DFT results

Ba2YCu3O7 (space group No. 47) by optB86b-vdW, Reuss's bound, as under hydrostatic pressure => K0 121 GPa [lab value: bulk modulus = 103 GPa (oxygen-deficient O7-δ, high-pressure X-ray diffraction)]
FeSi-type PtAl by DFT-PBE => atomic volume 15 A^3/atom
columbite-type MgNb2O6 by r2SCAN0 => optical dielectric constant 4.10
D03 Fe3Ga by vdW-DF2 => magnetization M 1.6 μB/atom
rock-salt EuSe by DFT-PBEsol => magnetization M 3.5 μB/atom [lab value: saturation moment per atom = 3.35 μB (NaCl type, 0 K, ferromagnetic state in applied field)]
Cs2HgSn3S8 (space group No. 19) by r2SCAN+rVV10 => cohesive energy 3.42 eV per atom
NaCl-type LaS by r2SCAN+D4 => G_iso 42.1 GPa, Young's modulus (isotropic average) 109 GPa, effective isotropic Poisson ratio 0.291, elastic constant C11 207 GPa, elastic constant C12 26.2 GPa, elastic constant C13 26.2 GPa
cubic ZnTe by r2SCAN+rVV10 => frequency of the highest optical mode at Γ with LO–TO splitting 208 cm-1, Γ-point LO phonon wavenumber 208 cm-1 [lab value: zone-centre LO phonon = 25.5 meV, or 206 cm⁻¹ (300 K)]
orthorhombic SiP (space group No. 36) by DFT-r2SCAN => atomic volume 22 A^3/atom [lab value: volume = 20.64 Å³/atom (293 K, diffraction)]
Sr2SnSe5 (space group No. 18) by DFT-PBE => theoretical Eg (direct) 0.99 eV
lawsonite (CaAl2Si2O7(OH)2·H2O) (space group No. 63) by HSE06+D3 => cell parameter a 5.781 Å, unit-cell edge length b 8.761 Å, lattice constant c 13.049 Å [lab value: a = 5.85, b = 8.79, c = 13.122 Å (orthorhombic room-temperature phase (Cmcm), 300 K, X-ray diffraction, on the paper's own axes)]
tetragonal SrWO4 by HSE06+D3 (remark: of the electrons alone, at long wavelengths) => refractive index (RI) 1.81, birefringence Δn 0.00780 [lab value: refractive index = 1.9157 (scheelite, single crystal, at 435.8 nm, along c, minimum deviation prism)]
Sc5Ge3 (space group No. 193) by HSEsol => formation energy from the elements -1.0 eV per atom
anosovite-type Ta3N5 by DFT-PBEsol => cell parameter a 3.879 Å, unit-cell edge length b 10.221 Å, lattice constant c 10.242 Å [lab value: a = 3.893, b = 10.264, c = 10.264 Å (diffraction, on the paper's own axes)]
alpha-Ta5Si3 (space group I4/mcm) by r2SCAN+rVV10 => formation energy from the elements -0.7 eV per atom [lab value: formation enthalpy = -335 kJ/mol (298 K)]
rock-salt LiBr by rVV10 => elastic constant C33 48.9 GPa, elastic constant C44 20.0 GPa, elastic constant C66 20.0 GPa [lab value: C44 = 19.1 GPa (rock salt, single crystal)]
K2Ca(CO3)2 (space group R-3m) by r2SCANh, Reuss's bound, as under hydrostatic pressure => K0 48 GPa [lab value: bulk modulus = 46.9 GPa (single crystal, 295 K, single-crystal and powder synchrotron XRD in a diamond anvil cell)]
rock-salt NaCl (space group Fm-3m), on the r2SCAN structure by r2SCAN0 => theoretical Eg (direct) 7.74 eV [lab value: band gap = 8.5 eV (NaCl type)]
matlockite-type BaClF by DFT (LDA) => compressional wave velocity vp 4.19 km s⁻¹, transverse sound speed cT 2.15 km s⁻¹, θD 257 K
fcc Ca (space group Fm-3m) by BEEF-vdW => cell parameter a 5.563 Å [lab value: a = 5.588 Å (ccp, 298 K, average of several determinations)]
half-Heusler TiCoSb by revPBE+D3 => compressional wave velocity vp 5.97 km s⁻¹, transverse sound speed cT 3.35 km s⁻¹, θD 438 K [lab value: longitudinal speed of sound = 5.699 km/s, transverse speed of sound = 3.237 km/s, Debye temperature = 417 K (half-Heusler, from elastic constants, sound velocity measurement)]
orthorhombic YFeO3 (space group Pnma) by B3LYP => optical dielectric constant 5.27
AgVO2(IO3)2 (space group Pccn) by PBE0 => atomic volume 15 A^3/atom
Tl2Ba2CaCu2O8 (space group No. 139) by r2SCAN+U => m_spin(Cu) 0.55 μ_B